How well do first-principles methods describe C2H8MnN10 (P21)?

Volume
- calculated, r2SCAN+rVV10: 9.89 Å³/atom
- expt.: 10.64 Å³/atom (173 K, diffraction)